{"compound": "rock-salt VN", "space_group": "Fm-3m", "system": "on the lattice of TiN", "method": "r2SCAN", "remark": "doubtful; without LO-TO splitting", "highest Γ-point phonon frequency [cm⁻¹]": 333}
{"compound": "VAg3S3Te", "space_group": "R3m, no. 160", "method": "HSE06", "length of lattice vector a [Å]": 8.979, "unit-cell parameter c [Å]": 9.909, "mass density [g/cm^3]": 4.308, "mean distance to the closest neighbouring atom [Å]": 2.358}
{"compound": "C14H10N2", "space_group": "P21/c, no. 14", "method": "PET-OMat-S (machine-learned potential)", "remark": "doubtful: it includes the strain energy of another functional's geometry", "E_f [eV/atom]": 0.0}
{"compound": "Tl2O6BrCl", "space_group": "R3m", "method": "r2SCAN", "elastic stiffness c33 [GPa]": 23.55, "elastic stiffness c44 [GPa]": 12.19, "ν_H": 0.289, "longitudinal sound speed in the polycrystalline material [km s⁻¹]": 2.549, "polycrystalline transverse sound velocity [km s⁻¹]": 1.387, "elastic Debye temperature θ_D [K]": 177.3}
{"compound": "WTaSSe3", "space_group": "P-3m1, no. 164", "system": "4 GPa", "method": "r²SCAN+D3(BJ)-ATM+SOC", "average volume per atom [Å^3/atom]": 19}
{"compound": "BaOsSbO6", "space_group": "P312", "method": "SevenNet-0 (machine-learned potential)", "remark": "without LO-TO splitting", "highest Γ-point phonon frequency [cm⁻¹]": 610}
{"compound": "YOs2Ge2", "space_group": "I4/mmm", "method": "LDA", "average volume per atom [Å^3/atom]": 17}
{"compound": "chalcopyrite zinc tin diphosphide", "space_group": "I-42d, no. 122", "system": "+1% equibiaxial strain in (001)", "method": "PET-MAD-S 1.6 (machine-learned potential)", "average volume per atom [Å^3/atom]": 23}
{"compound": "IrRbCsCl4Br2", "space_group": "I-4m2, no. 119", "system": "+2.4% equibiaxial strain in (001)", "method": "r2SCAN", "magnetic moment [μ_B/atom]": 0.1}
{"compound": "wurtzite BeO", "space_group": "P63mc", "system": "-3.6% uniaxial strain along [1-100]", "method": "HSE12s", "theoretical band gap [eV]": 10.1, "experiment": "unstrained BeO (P63mc): band gap 10.59 eV (ground-state structure, not zinc-blende; at Γ)"}
{"compound": "NbAs2", "space_group": "C2/m", "system": "+2.4% biaxial strain in the (001) plane", "method": "r2SCAN", "longest Nb bond length in the first coordination shell [Å]": 3.497, "out-of-plane strain ε_⊥ for the (001) orientation [%]": -1.447}
{"compound": "1T-platinum disulphide", "method": "HSE06+D3(BJ)", "remark": "doubtful: it includes the strain energy of another functional's geometry", "E_f [eV/atom]": -0.5, "experiment": "formation enthalpy -108.8 kJ/mol"}
{"compound": "Tl2LaAcTe3Se", "space_group": "C2/m, no. 12", "system": "+1% equibiaxial strain in (001)", "method": "PBEsol", "electron effective mass [mₑ]": 0.69}
{"compound": "SnTiS2Se2", "space_group": "C2/m, no. 12", "system": "+0.8% equibiaxial strain in (100)", "method": "rVV10", "DOS within ~0.2 eV of E_F [states/eV per atom]": 0.283, "total energy per atom referenced to zero strain [meV/atom]": 1.024, "mean in-plane stress (negative in compression) [GPa]": 0.833}
{"compound": "C10H6Ga2F4N4", "space_group": "C2/m, no. 12", "system": "+3% axial strain in the [001] direction", "method": "r²SCAN+D3(BJ)", "average volume per atom [Å^3/atom]": 12}
{"compound": "disodium hexafluorotitanate", "space_group": "P-31m, no. 162", "method": "PET-MAD-S 1.6+D3(BJ) (machine-learned potential)", "remark": "without LO-TO splitting", "highest Γ-point phonon frequency [cm⁻¹]": 593}
{"compound": "C22H18N4O6S2", "space_group": "P21/c, no. 14", "system": "+1% axial strain in the [100] direction", "method": "r²SCAN+D3(BJ)-ATM", "average volume per atom [Å^3/atom]": 10, "experiment": "unstrained C22H18N4O6S2 (P21/c): volume 9.99 Å³/atom (123 K, diffraction)"}
{"compound": "NiSeO3", "space_group": "Pnma", "system": "-4.5% biaxial strain in the (001) plane", "method": "PBEsol", "remark": "not the ground state", "average volume per atom [Å^3/atom]": 10}
{"compound": "NbTa2SiC4", "space_group": "P3m1, no. 156", "method": "PBEsol+DMFT", "largest long-lived d-shell local moment in the paramagnetic state [Bohr magnetons]": 0.074, "largest equal-time local magnetic moment of any d shell [Bohr magnetons]": 1.646, "quasiparticle mass renormalization": 1.023}
{"compound": "CsClF6", "space_group": "R-3m, no. 166", "method": "PBEsol", "elastic stiffness c33 [GPa]": 14.96, "elastic stiffness c44 [GPa]": 2.93, "median energy of optical transitions [eV]": 6.886, "ν_H": 0.359, "longitudinal sound speed in the polycrystalline material [km s⁻¹]": 2.138, "polycrystalline transverse sound velocity [km s⁻¹]": 1.003}
{"compound": "B1 common salt", "system": "+2.25% equibiaxial strain in (110)", "method": "PBEsol", "frequency of the lowest Γ-point optical mode (negative values denote imaginary frequencies) [cm⁻¹]": 136.2, "average high-frequency dielectric constant": 2.543, "long-wavelength refractive index n_∞ averaged over polarisation directions": 1.595, "experiment": "unstrained NaCl (Fm-3m): electronic permittivity 2.35, refractive index 1.542 (powder, at 589 nm, grain immersion in white light)"}
{"compound": "perovskite potassium trifluoromagnesate", "method": "SevenNet-l3i5 (machine-learned potential)", "average volume per atom [Å^3/atom]": 13, "experiment": "volume 12.67 Å³/atom (diffraction)"}
{"compound": "Ir7Nb5", "space_group": "Pmm2, no. 25", "system": "8 GPa", "method": "r2SCAN", "remark": "doubtful: the average over energy may be far from the value at the Fermi level itself, and can even change the other way", "DOS within ~0.4 eV of E_F [states/eV per atom]": 0.758}
{"compound": "Ti3Re8Al", "space_group": "P3m1", "method": "PBEsol", "E_f [eV/atom]": -0.1}